rhombohedral Cu<sub>2</sub>ClI [R-3m] by GFN1-xTB (tight binding) → V/N 20.5 Å³/atom
trigonal B<sub>2</sub>NP [P-3m1] by GFN1-xTB (tight binding) → V/N 10.3 Å³/atom
tetragonal KLaBi [I4/mmm] by PBE+D4 → V/N 40.5 Å³/atom
chalcopyrite copper gallium diselenide by revPBE+D3(BJ) → V/N 21.6 Å³/atom; vs experiment: volume = 21.76 Å³/atom (293 K, diffraction)